Computed values

Within DFT (PBEsol), pseudocubic cadmium indium selenide (-3.6% [100] uniaxial strain) is found to have a volume of 28.1 Å3/atom. FeNiB2 (I41md) was studied in DFT-LDA (remark: doubtful: it includes the strain energy of another functional's geometry), where its E − E(I-4m2 ordering) equals -8.965 meV/atom. Within DFT-LDA, Ti2PBr (P-6m2) is found to have a density of electronic states g(E) within roughly 0.2 eV on either side of the Fermi level of 0.632 states/eV per atom and an average Fermi velocity of 2.209 10⁵ m/s. Nb₄MoN₅ (Immm) was studied in DFT (PBEsol), where its mass per unit volume equals 8.590 g/cm3, its mean NN distance equals 2.160 Å, its lattice constant a equals 3.042 Å, its cell parameter along the b axis equals 4.351 Å, its c equals 15.71 Å and its average of the 6 shortest interatomic distances from the Mo site equals 2.204 Å. Zn₃CdO₄ (P3m1) (in the MgZn₃O₄ lattice) was studied in DFT (PBEsol) (remark: doubtful: the gap is so narrow that the bands may be crossed or inverted), where its computed direct band gap equals 0.112 eV. Experimentally, Zn3CdO4 (alloy, P63mc) has a band gap of 2.46 eV (film, near-band-edge luminescence). WC-type molybdenum monocarbide (at p = 10 GPa) was studied in r2SCAN meta-GGA, where its volume equals 10.1 Å3/atom. Within PBE+D3(BJ), MoWSe₃Te (P3m1) (-1.5% [1-100] uniaxial strain) is found to have an elastic strain energy of 2.659 meV/atom and a uniaxial normal stress (compression negative) of -2.683 GPa. Within r2SCAN meta-GGA, BaSO3 (P21/m) is found to have a heat of formation of -2.37 eV atom⁻¹. In experiments on BaSO3 (P21/m), the formation enthalpy is -282.6 kcal/mol (298 K). Sn₄Ge₉Si₃ (P3m1) was studied in r2SCAN meta-GGA, where its lowest optical phonon frequency at Γ (imaginary shown as negative) equals 29.52 cm⁻¹. VWS₄ (P-3m1) was studied in DFT-LDA, where its magnetization M equals 0.00 μ_B/atom. Within PET-OMAD-S (machine-learned potential), palladium monosilicide (F-43m) is found to have a volume of 19.5 Å3/atom. As measured, PdSi (Pnma) has a volume of 14.51 Å³/atom (diffraction). B1 magnesium telluride (starting from the P3221 structure) was studied in AM05, where its energy difference ΔE with respect to the zincblende phase equals 23.14 meV/atom.